Calculated properties

HSE06 predicts that N_O in amorphous In-Ga oxide (In:Ga = 2:1) (O site, originally CN = 4 with r(O–In) = 2.12, 2.15, 2.24, 2.26 Å) (remark: a learned potential made the glass; not checked against measurements, and a related check on crystals missed; the RPA puts such levels lower in energy; one site in one model) has a transition level below conduction band (+1/-1) of 0.35 eV.
HSE06 predicts that an Ir interstitial (Ir_i) in baddeleyite-type HfO2 (spin magnetic moments of 1 and 0 μB in charge states 0 and -1, respectively, metastable in charge state -1) (remark: one charge is never the lowest (negative U); the host also self-traps holes; from an extrapolated curve; such barriers missed their lab check, and real ones can be far lower) has a classical capture barrier from the configuration-coordinate curves (hole capture at charge -1) of 2.38 eV.
r2SCAN predicts that interstitial Mn in TaSi2 (P6222) (remark: not checked against measurements) has a solution energy (against bulk Mn) of 2.38 eV.
HSE06-D3(BJ)//r²SCAN+rVV10 gives the etch step (*O)2(*S)SiF + HF(g) + HF(g) → (*O)(*S)SiF2 + *OH + HF(g) (HF breaking the Si-O back bond, with a second HF as the proton's relay; S in place of one of the site's O neighbours) on α-cristobalite SiO2(101) with 4.9 Q3 silanols per nm² (1.63 nm² slab cell) (remark: r2SCAN+rVV10 missed its lab check on barriers; a higher saddle may lie on the way) an activation barrier (from the adsorbed state) of 1.82 eV, a transition-state energy (relative to the separated reactants) of 0.58 eV and a reverse barrier (from the adsorbed products) of 0.93 eV.
transition-state theory on r²SCAN+rVV10 gives the reaction O-H* + Mo(MeCp)(CO)2(NO) → O-Mo(CO)2(NO)* + MeCpH (Mo(MeCp)(CO)2(NO) = dicarbonyl(methylcyclopentadienyl)(nitrosyl)molybdenum) at a full inhibitor layer of (dimethylamino)trimethylsilane (bound by SiMe3(NMe2) + H* → SiC3H9* + C2H7N; 2.7 per nm²) on amorphous Al2O3 with 7.2 OH per nm² (1.11 nm² cell, gas at 10 Pa) (remark: not checked against measurements; from a constrained structure, not a true saddle; one patch of a glass that a learned potential made; the slab has a lower form; with estimated vibrations) a Arrhenius activation energy of the reaction from the adsorbed state (250 °C) of 2.41 eV, a log10 of the prefactor of the reaction from the adsorbed state in s⁻¹ (250 °C) of 11.7, a log10 of the rate constant of the reaction from the adsorbed state in s⁻¹ (250 °C) of -11.5, a log10 of the reverse rate constant in s⁻¹ (250 °C) of 12.3 and a log10 of the reaction probability per collision (250 °C) of -23.2.
a mean-field microkinetic model on rev-vdW-DF2 (worse than guessing on published processes) gives thermal ALD of NbSi2 on Si-terminated NbSi2(10-12) from NbBr5, then SiHCl3, then H2 (doses: 10 Pa for 2 s then 100 Pa for 10 s then 100 Pa for 10 s, with 5 s purges) (remark: this model missed its lab check; some by-products' volatility is assumed; saturation is unsure, as dense layers rebuild the surface; etching; that may be false, as this functional puts deposition too far uphill; the amount may depend on the film's assumed reach) a net Nb growth per cycle (200 °C) of -2.1 atoms/nm², a net Si growth per cycle (200 °C) of -4.3 atoms/nm², a net Nb growth per cycle (300 °C) of -5.0 atoms/nm², a net Si growth per cycle (300 °C) of -10 atoms/nm², a net Nb growth per cycle (400 °C) of -5.0 atoms/nm² and a net Si growth per cycle (400 °C) of -10 atoms/nm².
ωB97M-V//ωB97X-D3(BJ) predicts that gaseous CHF2Cl (name: chlorodifluoromethane) has a C 2p share of the extra electron's orbital in the fragmented anion of 64 %, a F 2p share of the extra electron's orbital in the fragmented anion of 19 %, a C 2s share of the extra electron's orbital in the fragmented anion of 10 %, a share of the extra electron's orbital in the fragmented anion that lies outside the free atoms' occupied shells of 6 % and a root-mean-square radius of the extra electron's orbital in the fragmented anion of 1.1 Å.
r²SCAN+rVV10//rev-vdW-DF2 predicts that the (101) surface of IrSi (Pnma) (outer planes as cut: Si/Si/Si/Ir2 at depths of 0.0/1.0/1.5/1.7 Å, axes: 5.6 × 3.3 × 6.3 Å) (remark: not checked against measurements) has a work function of 5.11 eV. Experimentally, IrSi (Pnma) has a work function of 5.08 eV (photoemission in UHV).
HSE06 (partly with r²SCAN force constants) + T-matrix and Boltzmann transport gives Er on Ga's site in wurtzite GaN (P63mc) (neutral, 1e20 defects/cm³) (remark: the same calculation in r2SCAN missed its lab check; from a small supercell, whose images affect the defect strongly) a mean phonon-defect scattering rate (1 THz) of 0.28 ns⁻¹, a mean phonon-defect scattering rate (1.5 THz) of 2.1 ns⁻¹, a mean phonon-defect scattering rate (2 THz) of 14 ns⁻¹, a mean phonon-defect scattering rate (3 THz) of 220 ns⁻¹, a mean phonon-defect scattering rate (4 THz) of 65 ns⁻¹ and a mean phonon-defect scattering rate (6 THz) of 39 ns⁻¹.
r²SCAN + T-matrix and Boltzmann transport gives interstitial C in diamond cubic Si (Fd-3m) (charge +1, 1 unpaired electron, no free-carrier scattering, 1e20 defects/cm³) (remark: this method missed its lab check on dopants that give free carriers; leaves out scattering by the defect's spin or reorientation) a mean phonon-defect scattering rate (1 THz) of 0.38 ns⁻¹, a mean phonon-defect scattering rate (1.5 THz) of 2.7 ns⁻¹, a mean phonon-defect scattering rate (2 THz) of 16 ns⁻¹, a mean phonon-defect scattering rate (3 THz) of 120 ns⁻¹, a mean phonon-defect scattering rate (4 THz) of 110 ns⁻¹ and a mean phonon-defect scattering rate (6 THz) of 90 ns⁻¹.
HSE06 predicts that interstitial H in β-Si3N4 (P63/m) (charge 0, spin 1/2, about C3h symmetry, nucleus: Si with 4 N at 1.73 to 1.74 Å, 3.96 Å from the atom with the most spin, mean of 6 alike) (remark: this charge is never the stable one; the isotropic part lacks core polarization) has an isotropic ²⁹Si hyperfine coupling a of 0.44 MHz and an axial ²⁹Si hyperfine coupling b (A∥ = a + 2b) of -0.21 MHz.
HSE06 predicts that Ti/C co-substituted wurtzite Al0.67Sc0.33N (4.17% of cation sites Ti, 4.17% of anion sites C) (relaxed lattice parameters and positions (zero stress), one Al30Sc16Ti2C2N46 SQS, no configurational averaging) (remark: the same calculation in r2SCAN+rVV10 missed its lab check) has an optical permittivity perpendicular to c of 5.00 and an optical permittivity along c of 5.23.
r²SCAN+rVV10//rev-vdW-DF2 predicts that cyclo[CCHCHCHCH]* + * → cyclo[CCCHCHCH]* + H* on Al3Sc(111) (Al/Sc-terminated) (remark: not checked against measurements) has a reaction energy (each species adsorbed separately) of -0.16 eV.
rev-vdW-DF2 gives CH3O adlayer/MoSi2(10-11) (hexagonal phase, Si-terminated) (slab cell with a surface area of 1.07 nm²) (remark: the surface itself rearranges; may be far too high, as forms that rebuild the surface were set aside) a work function (11.2 per nm²) of 2.29 eV, a mean Bader charge per adsorbate (11.2 per nm²) of -0.84 e, a work function (12.2 per nm²) of 2.22 eV, a mean Bader charge per adsorbate (12.2 per nm²) of -0.85 e, a work function (14.1 per nm²) of 2.09 eV and a mean Bader charge per adsorbate (14.1 per nm²) of -0.84 e.
rev-vdW-DF2 predicts that the dissociation of adsorbed CH3CH2OH into adsorbed CH2CH2OH and H on F-precovered Ir(111) (11.6 F atoms per nm²) (slab cell with a surface area of 1.03 nm²) (remark: this method missed its lab check on clean surfaces' barriers) has an activation barrier from the adsorbed reactant of 0.50 eV, a reverse activation barrier from the separately adsorbed products of 0.62 eV and an energy of the transition state less that on the clean surface, both relative to the gas of -1.50 eV.
one-shot HSE06 on r²SCAN+rVV10 orbitals and geometries predicts that a vacuum-separated ZrO2 (011) slab containing 8 cation planes and constructed from the non-centrosymmetric orthorhombic structure (space group Pca2_1) (polar axis c, in-plane lattice relaxed, with areas as cut, with 1 × (OH⁻ added on the positive face and H⁺ added on the negative face) per 38 Å² cell) (remark: not checked against measurements; sensitive to the arrangement of H; the k-mesh can miss a band edge) has an electron affinity (from the bulk band edge, polarization's positive face) of 2.29 eV and an electron affinity (from the bulk band edge, polarization's negative face) of 1.44 eV.
DD-r²SCAN predicts that Li on Zn's site next to a vacancy of O in InGaZnO4 (P2/m) (with its cations ordered, on the O site with 3 In + 1 Zn neighbours at a mean 2.12 Å, net spin 1 μB at charge 0 and 0 μB at charge -1) (remark: one charge is never the lowest (negative U)) has a mass-weighted displacement ΔQ between the charge states (0/-1) of 3.67 amu^½ Å and a largest displacement of an atom between the charge states (0/-1) of 0.19 Å.
r2SCAN gives off-center O on Cu's site in Cu (Fm-3m) a relaxation volume (216-site supercell) of 1.1 Å³, a distance from the defect atom to the nearest Cu atom of 2.00 Å, a displacement of the O defect atom from the center of its site of 0.99 Å and a Bader charge of the O defect atom of -1.06 e.
RPBE//rev-vdW-DF2 gives Ru(Me-amd)2(CO)2 adsorbed on Ru(10-15) precovered with 5.9 CO per nm² (1.69 nm² cell, Me-amd: N,N'-dimethylacetamidinate) (remark: the same calculation in rev-vdW-DF2 missed its lab check on clean surfaces; an adsorbed state may be short-lived) a change in adsorption energy from the clean surface (positive if weaker) of 2.54 eV.
HSE06-D3(BJ)//r²SCAN+rVV10 predicts that the reaction In* + 3 HCl(g) + TMEDA(g) → In vacancy holding 3 H + InCl3(TMEDA)(g) (TMEDA = tetramethylethylenediamine) at a top In atom (originally bonded to 5 O) on clean bixbyite In2O3(111) (1.78 nm² slab cell) (remark: not checked against measurements; the last uptake includes an O atom's return to its site) has an overall reaction energy per atom removed of -3.31 eV.
r2SCAN predicts that Sb on Cu's site in Cu2O (Pn-3m) has a Bader charge of the Sb atom (defect charge +2) of 0.94 e, a Bader charge of the Sb atom (defect charge +1) of 0.74 e, a Bader charge of the Sb atom (defect charge 0) of 0.51 e, a Bader charge of the Sb atom (defect charge -1) of 0.30 e and a Bader charge of the Sb atom (defect charge -2) of 0.15 e.
ωB97M(2) with measured sublimation enthalpies gives the reaction MoH2Cp2(g) + 4 CH3OH(g) → Mo(s) + 5 C2H4(g) + 4 HCHO(g) (remark: the same calculation in ωB97M-V missed its lab check) a reaction enthalpy at 298 K of 4.15 eV.
PBE0-D3(BJ)/SMD//B3LYP-D4 gives the aqueous-phase reaction between SiF(OH)2(CH3) and HF forming CH4 and SiF2(OH)2 (purely implicit solvation in pure water, undissociated molecules at 1 M) (remark: checked against only a few measurements; the continuum hydrates HF too weakly) a Gibbs energy of reaction at 25 °C of -116.4 kJ/mol.
RPBE gives the (41-51) twin boundary of MoP in its WC-type structure (remark: not checked against measurements) a work of separation of 2.43 J/m².
r²SCAN+rVV10 with HSE06 band edges + a hydrogenic model with r²SCAN's band mass gives N substituting for Te (N_Te) in tellurantimony (Sb2Te3) (substituting at Wyckoff site 6c with 3 Sb around it at a mean 3.00 Å, best-case growth environment for doping, N at -1.03 eV and Te at -0.22 eV versus their elemental reservoirs) (remark: an unsure finite-size correction; not checked against measurements) a formation energy with Fermi level at valence band top (charge 0) of 3.01 eV.
HSE06 (relaxed in HSE06) gives amorphous gallium zinc oxide (Ga:Zn = 1:1 in atomic ratio) with interstitial oxygen (site whose relaxed geometry at charge 0 is a peroxide anion, cation neighbors Zn at 1.96 and 1.98 Å for one O, Ga at 1.91 Å and Zn at 2.17 Å for its partner) (remark: a learned potential made the glass; not checked against measurements, and a related check on crystals missed; one site in one model) an effective correlation energy U of -0.44 eV.
r²SCAN+rVV10 gives polar o-ZrO2 with 6.25% of the cations replaced by Ce ((001) layer strained biaxially by -1%, random alloy modelled by a single Zr30Ce2O64 SQS, no domain walls, long axis as 1 and polarization direction as 3, fluorite taken as the nonpolar reference) (remark: not checked against measurements) an elastic constant C11 of 401 GPa, an elastic constant C22 of 386 GPa, an elastic constant C33 of 385 GPa, an elastic constant C23 of 138 GPa, an elastic constant C13 of 127 GPa and an elastic constant C12 of 172 GPa.
optB88-vdW//rev-vdW-DF2 gives the (103) surface of Al3Ta (I4/mmm) (outer planes as cut: Al/Al/Ta/Al at depths of 0.0/0.6/1.1/1.7 Å, axes: 3.8 × 3.8 × 8.6 Å) (remark: not checked against measurements) a work function of 4.51 eV. When Al3Ta (phase not stated) is measured, the work function is 3 eV (1500 K, approximate).
optB88-vdW//rev-vdW-DF2 predicts that SiF3N(CH3)2(a) → N(CH3)2(a) + SiF3(a), CoSi(100), Co/Si termination (remark: not checked against measurements) has a reaction energy (each species adsorbed separately) of -0.62 eV.
r2SCAN gives rock salt-type Ga0.75Sc0.25N:Y (2.08% of cations) (relaxed lattice parameters and positions (zero stress), one Ga35Sc12YN48 SQS, no configurational averaging) (remark: not checked against measurements) a lattice constant a of 4.316 Å.
RPBE//r²SCAN+rVV10 predicts that the reaction Zr(NH2)* + F* + NH3(g) → Zr(NH2)2* + HF(g) at a top Zr atom (originally bonded to 6 F) on β-ZrF4 (100) surface (1.54 nm² slab cell) (remark: not checked against measurements; a state may be metastable) has a reaction energy of the ligand's uptake of 1.02 eV.
LAK on r²SCAN geometries predicts that an O atom (bonded to 1 In, 2 Ga and 1 Zn; 3.33 Å from the defect) at an O vacancy (charge 0; the missing O was bonded to 1 In and 2 Ga; nearest metals In at 1.6 Å, Ga at 1.7 Å, Ga at 2.9 Å, In at 3.1 Å and Zn at 3.4 Å) in a-InGaZnO (In:Ga:Zn = 1:2:1) (remark: such values missed their lab check; a learned potential made the glass; includes a lasting rearrangement of the glass) has a quadrupole coupling C_Q of ¹⁷O of -1.75 MHz.